DFT results

SnGeCO6 (P312) | DFT-HSE06 | theoretical density 6.222 g/cm^3 | ⟨dNN⟩ 1.721 angstrom | lattice constant a 4.591 angstrom | lattice parameter c 4.378 angstrom | average nearest-neighbor distance at the 6-coordinate C site 1.651 angstrom
SrLiSb (P-6m2) | DFT-HSE06 | theoretical density 4.175 g/cm^3 | ⟨dNN⟩ 2.976 angstrom | lattice constant a 4.677 angstrom | lattice parameter c 4.542 angstrom | average nearest-neighbor distance at the 3-coordinate Sb site 2.700 angstrom
PtCu2Al (I-4m2) | DFT-PBEsol | theoretical density 11.27 g/cm^3 | ⟨dNN⟩ 2.622 angstrom | lattice constant a 3.742 angstrom | lattice parameter c 7.345 angstrom | average nearest-neighbor distance at the 12-coordinate Cu site 2.630 angstrom
barium tin oxide (R-3) | DFT-r2SCAN | theoretical density 6.240 g/cm^3 | ⟨dNN⟩ 2.175 angstrom | lattice constant a 5.690 angstrom | lattice parameter c 17.31 angstrom | average nearest-neighbor distance at the 6-coordinate Sn site 2.098 angstrom [experimental value: BaSnO3 (Pm-3m): density = 7.238 g/cm³]
KBrF2 (P63/mmc) | DFT-r2SCAN | theoretical density 2.731 g/cm^3 | ⟨dNN⟩ 2.155 angstrom | lattice constant a 4.322 angstrom | lattice parameter c 11.80 angstrom | average nearest-neighbor distance at the 6-coordinate K site 2.677 angstrom
MnCo7 (Fm-3m) | DFT-r2SCAN | theoretical density 8.680 g/cm^3 | ⟨dNN⟩ 2.510 angstrom | lattice constant a 7.099 angstrom | average nearest-neighbor distance at the 12-coordinate Co site 2.510 angstrom
TaAgZn2 (P4mm) | DFT-r2SCAN | theoretical density 11.18 g/cm^3 | ⟨dNN⟩ 2.695 angstrom | lattice constant a 2.866 angstrom | lattice parameter c 7.585 angstrom | average nearest-neighbor distance at the 12-coordinate Ag site 2.859 angstrom
ScNi4Pb (Cmmm) | DFT-r2SCAN | theoretical density 9.126 g/cm^3 | ⟨dNN⟩ 2.487 angstrom | lattice constant a 4.873 angstrom | cell parameter along the b axis 8.867 angstrom | lattice parameter c 4.101 angstrom | average nearest-neighbor distance at the 8-coordinate Pb site 2.615 angstrom
Zn6Se5S (P31m) | DFT-r2SCAN | theoretical density 5.106 g/cm^3 | ⟨dNN⟩ 2.405 angstrom | lattice constant a 6.871 angstrom | lattice parameter c 6.516 angstrom | average distance from S to its 4 nearest neighbors 2.349 angstrom | average distance from Se to its 4 nearest neighbors 2.452 angstrom
CsKLiBi (R3m) | DFT-HSE06 | theoretical density 3.641 g/cm^3 | ⟨dNN⟩ 3.401 angstrom | lattice constant a 5.355 angstrom | average nearest-neighbor distance at the 3-coordinate Bi site 3.092 angstrom
YAsTe (P4/nmm) | DFT-PBEsol | theoretical density 6.696 g/cm^3 | ⟨dNN⟩ 2.972 angstrom | lattice constant a 4.020 angstrom | lattice parameter c 8.945 angstrom | average nearest-neighbor distance at the 9-coordinate Y site 3.068 angstrom
Si4C3Ge (P-43m), +3% biaxial strain in the (001) plane | DFT-r2SCAN | theoretical density 3.490 g/cm^3 | ⟨dNN⟩ 2.018 angstrom | minimum first-shell coordination distance d_min of Ge 2.220 angstrom | longest Ge bond length in the first coordination shell 2.220 angstrom | out-of-plane strain ε⊥ for the (001) orientation -2.076 %
aluminium nitride (P42/mnm) | DFT-HSE06 | theoretical density 3.152 g/cm^3 | ⟨dNN⟩ 1.862 angstrom | lattice constant a 5.281 angstrom | lattice parameter c 3.097 angstrom | average distance from Al to its 4 nearest neighbors 1.886 angstrom [experimental value: AlN (P63mc): density = 3.255 g/cm³ (ceramic, 98-99.8% purity)]
TaCu3 (Pm-3m) | DFT-r2SCAN | theoretical density 11.44 g/cm^3 | ⟨dNN⟩ 2.672 angstrom | lattice constant a 3.778 angstrom | average nearest-neighbor distance at the 12-coordinate Ta site 2.672 angstrom
IrPtGe4 (P4/mmm) | DFT-r2SCAN | theoretical density 10.67 g/cm^3 | ⟨dNN⟩ 2.567 angstrom | lattice constant a 4.226 angstrom | lattice parameter c 5.909 angstrom | average nearest-neighbor distance at the 8-coordinate Pt site 2.596 angstrom
HfNbP (P-62m) | DFT-r2SCAN | theoretical density 10.02 g/cm^3 | ⟨dNN⟩ 2.626 angstrom | lattice constant a 7.029 angstrom | lattice parameter c 3.512 angstrom | average nearest-neighbor distance at the 12-coordinate Nb site 2.889 angstrom
Ni2CoIn3 (Cmmm) | DFT-r2SCAN | theoretical density 8.498 g/cm^3 | ⟨dNN⟩ 2.583 angstrom | lattice constant a 5.145 angstrom | cell parameter along the b axis 9.228 angstrom | lattice parameter c 4.287 angstrom | average nearest-neighbor distance at the 10-coordinate Co site 2.613 angstrom
Sc7AlN8 (I4/mmm) | DFT-HSE06 | theoretical density 4.287 g/cm^3 | ⟨dNN⟩ 2.175 angstrom | lattice constant a 4.456 angstrom | lattice parameter c 17.70 angstrom | average nearest-neighbor distance at the 6-coordinate Al site 2.182 angstrom
PbGeTe4 (I422) | DFT-r2SCAN | theoretical density 6.980 g/cm^3 | ⟨dNN⟩ 2.959 angstrom | average distance from Pb to its 8 nearest neighbors 3.309 angstrom | average distance from Ge to its 8 nearest neighbors 3.309 angstrom
quaternary Heusler CrFeCoGa | DFT-r2SCAN (remark: doubtful: the cells may be in different spin or electronic states, so their differences needn't come from the stated change) | theoretical density 7.775 g/cm^3 | ⟨dNN⟩ 2.541 angstrom | lattice constant a 5.868 angstrom | average nearest-neighbor distance at the 8-coordinate Ga site 2.541 angstrom [experimental value: a = 5.79 Å (polycrystal, 295 K, X-ray diffraction)]
RbLiMgSe2 (I-4m2) | DFT-HSE06 | theoretical density 3.454 g/cm^3 | ⟨dNN⟩ 2.808 angstrom | lattice constant a 4.296 angstrom | lattice parameter c 14.31 angstrom | average nearest-neighbor distance at the 20-coordinate Rb site 4.016 angstrom
ZnCdHgSe2Te (Cm) | DFT-r2SCAN | theoretical density 6.384 g/cm^3 | ⟨dNN⟩ 2.591 angstrom | lattice constant a 22.56 angstrom | cell parameter along the b axis 4.310 angstrom | lattice parameter c 7.516 angstrom | interaxial angle β in the conventional cell 109.1 degrees
MnOs2Al3 (Cmmm) | DFT-r2SCAN | theoretical density 10.49 g/cm^3 | ⟨dNN⟩ 2.569 angstrom | lattice constant a 4.169 angstrom | cell parameter along the b axis 12.73 angstrom | lattice parameter c 3.082 angstrom | average nearest-neighbor distance at the 12-coordinate Os site 2.723 angstrom
In2Al5Sb4As3 (R3m) | DFT-r2SCAN | theoretical density 4.534 g/cm^3 | ⟨dNN⟩ 2.566 angstrom | lattice constant a 4.307 angstrom | lattice parameter c 73.62 angstrom | average nearest-neighbor distance at the 4-coordinate Sb site 2.675 angstrom
K3ScBr6 (C2/m) | DFT-r2SCAN | theoretical density 3.015 g/cm^3 | ⟨dNN⟩ 2.842 angstrom | lattice constant a 13.34 angstrom | cell parameter along the b axis 7.874 angstrom | lattice parameter c 8.011 angstrom | interaxial angle β in the conventional cell 122.8 degrees
Rb3AuCl2 (Immm) | DFT-HSE06 | theoretical density 3.663 g/cm^3 | ⟨dNN⟩ 3.336 angstrom | lattice constant a 4.785 angstrom | cell parameter along the b axis 6.832 angstrom | lattice parameter c 14.54 angstrom | average nearest-neighbor distance at the 6-coordinate Cl site 3.372 angstrom
ZrAuRh (I4mm) | DFT-PBEsol | theoretical density 12.62 g/cm^3 | ⟨dNN⟩ 2.776 angstrom | lattice constant a 3.420 angstrom | lattice parameter c 8.802 angstrom | average nearest-neighbor distance at the 10-coordinate Rh site 2.844 angstrom
Sc2VZnN (P4/mmm) | DFT-r2SCAN | theoretical density 4.759 g/cm^3 | ⟨dNN⟩ 2.259 angstrom | lattice constant a 4.435 angstrom | lattice parameter c 3.908 angstrom | average nearest-neighbor distance at the 2-coordinate V site 1.954 angstrom
GaSc2Al3N6 (P3m1) | DFT-r2SCAN | theoretical density 4.726 g/cm^3 | ⟨dNN⟩ 2.105 angstrom | lattice constant a 2.997 angstrom | lattice parameter c 14.67 angstrom | average nearest-neighbor distance at the 6-coordinate Ga site 2.116 angstrom
Hf4CN3 (Pmmm) | DFT-r2SCAN | theoretical density 13.49 g/cm^3 | ⟨dNN⟩ 2.261 angstrom | lattice constant a 3.225 angstrom | cell parameter along the b axis 4.542 angstrom | lattice parameter c 6.455 angstrom | average nearest-neighbor distance at the 6-coordinate Hf site 2.278 angstrom
diamond cubic elemental tin, -1.2% biaxial strain in the (001) plane | DFT-r2SCAN | theoretical density 5.639 g/cm^3 | ⟨dNN⟩ 2.832 angstrom | minimum first-shell coordination distance d_min of Sn 2.832 angstrom | longest Sn bond length in the first coordination shell 2.832 angstrom | out-of-plane strain ε⊥ for the (001) orientation 1.109 % [experimental value: unstrained Sn (grey, Fd-3m): density = 5770 kg/m³ (298 K)]
Ti3InB4 (Pmmm) | DFT-r2SCAN | theoretical density 5.688 g/cm^3 | ⟨dNN⟩ 2.074 angstrom | lattice constant a 3.048 angstrom | cell parameter along the b axis 3.290 angstrom | lattice parameter c 8.782 angstrom | Ti-site bond distance averaged over the first neighbor shell 2.376 angstrom